Calculated properties

With DFT (r2SCAN), we obtain for La2Fe2O3S2 (space group I4/mmm, #139) (-2.4% uniaxial strain parallel to [110]) a spin polarization around the Fermi energy of -99.73 %, a max. atomic spin moment m_s of 3.539 Bohr magnetons, an elastic strain energy of 5.005 meV per atom and a longitudinal stress in uniaxial tension (+) or compression (−) of -4.117 GPa. When unstrained La2Fe2O3S2 (anti-Sr2MnO2Mn2Sb2 type, tetragonal, I4/mmm) is measured, the ordered moment is 3.3 μB (for Fe, 1.8 K, neutron powder diffraction).
Calculations on Pd6SiC2 (space group P-6) with DFT (r2SCAN) yield an electronic density of states near the Fermi level (within about 0.2 eV) of 0.292 states/eV per atom.
Calculations on ScAl3S4F4 (space group P3m1, #156) (in the unit cell of Al3GaS4F4) with HSEsol yield an effective mass of electrons of 0.82 m₀.
Calculations on CeCuHf2N4 (space group Cmcm, #63) (+2.4% equibiaxial strain in (001), other strain components zero) with DFT (r2SCAN) (remark: doubtful: the cell isn't fully relaxed) yield an electronic density of states near the Fermi level (within about 0.4 eV) of 0.375 states/eV per atom, a spin polarization around the Fermi energy of 78.19 %, a max. atomic spin moment m_s of 0.710 Bohr magnetons, an elastic strain energy of 22.95 meV per atom and an average in-plane stress (tensile positive) of 10.99 GPa.
Calculations on TaV7 (space group I4/mmm, #139) with DFT (PBEsol) yield a lowest zone-center optical phonon frequency (negative if imaginary) of 120.1 cm-1.
With PET-MAD-S 1.6 (machine-learned potential), we obtain for PoSe3 (space group Im-3m, #229) an average volume per atom of 26 Å³ per atom.
With DFT (r2SCAN), we obtain for TiPbC2 (space group P3m1, #156) (in the unit cell of GePbC2) an electronic density of states near the Fermi level (within about 0.4 eV) of 0.230 states/eV per atom.
With DFT (r2SCAN), we obtain for ordered Zr0.5Ti1.5B (space group P-1, #2) (-0.75% (100) biaxial strain) an average volume per atom of 14 Å³ per atom.
With hybrid DFT (HSE06), we obtain for Fe6Cu3PdNi2 (space group P4/mmm) (-2.25% biaxial strain in the (001) plane, other dimensions held) an electronic density of states near the Fermi level (within about 0.4 eV) of 0.393 states/eV per atom, a spin polarization around the Fermi energy of -46.00 % and a max. atomic spin moment m_s of 3.179 Bohr magnetons.
With DFT (PBEsol), we obtain for Nb3Co4Ge4 (space group Immm) an electronic density of states near the Fermi level (within about 0.4 eV) of 0.696 states/eV per atom.
With PBEsol+D3(BJ), we obtain for Zn2Sn2SiO8 (space group C2/m, #12) (in the unit cell of Cd2Sn2SiO8) a calculated direct band gap of 1.241 eV.
With DFT (PBEsol), we obtain for In2GaB2N5 (space group R3m, #160) an effective mass of electrons of 0.15 m₀.
Calculations on Cu2SiSe2S (space group Cmc21) with vdW-DF2 (remark: doubtful: the gap is so narrow that the bands may be crossed or inverted) yield a calculated energy gap of 0.1 eV.
With DFT (PBEsol), we obtain for ZrMnNi2 (space group Pmmm, #47) (remark: not the ground state) a formation enthalpy of -0.2 eV per atom.
Calculations on ordered GaSe0.75S0.25 (space group P6_3mc, #186) (3 GPa) with HSE06+D3 yield an average volume per atom of 22 Å³ per atom.
Calculations on BaSb3 (space group P2_1/c, #14) (2 GPa) with GW (G₀W₀@r²SCAN) yield a calculated energy gap of 0.8 eV.
Calculations on Ba3Au4In2 (space group C2/m, #12) (-1.6% uniaxial strain parallel to [010]) with DFT (PBEsol) yield an average volume per atom of 28 Å³ per atom.
Calculations on CaAu4P2 (space group R-3m, #166) with SOGGA yield an average volume per atom of 18 Å³ per atom.
Calculations on USbSe (space group P4/nmm, #129) with PBEsol+SOC yield an electronic density of states near the Fermi level (within about 0.2 eV) of 1.498 states/eV per atom, a max. atomic spin moment m_s of 1.931 Bohr magnetons and a largest orbital moment magnitude on any atom of 2.575 Bohr magnetons. When USbSe (P4/nmm) is measured, the ordered moment is 1.5 μB (ZrSiS type, for U).
Calculations on HfRhAgSn (space group F-43m, #216) with MACE-MPA-0 (machine-learned potential) yield an elastic constant C11 of 141.2 GPa, an elastic constant C12 of 142.2 GPa and an elastic constant C44 of 63.91 GPa.
With DFT (PBEsol), we obtain for Na2MgSnCl6 (space group R3) a bulk modulus B_0 of 30 GPa.
With r²SCAN+D3(BJ), we obtain for Hg2Ga2S3Se (space group R3m) a formation enthalpy of -0.3 eV per atom.
Calculations on KCO2H (space group Cmcm, #63) (+1% (100) biaxial strain) with DFT (PBEsol) yield a hole effective mass (harmonic mean over directions) of 2.216 m₀, a median of the optical transition energies of 11.83 eV, an elastic strain energy of 0.088 meV per atom and an average in-plane stress (tensile positive) of 0.325 GPa.
With mBJ, we obtain for Ni2SiO4 (space group Fd-3m) (-1.5% uniaxial strain along [111], other dimensions held) an effective mass of electrons of 2.07 m₀.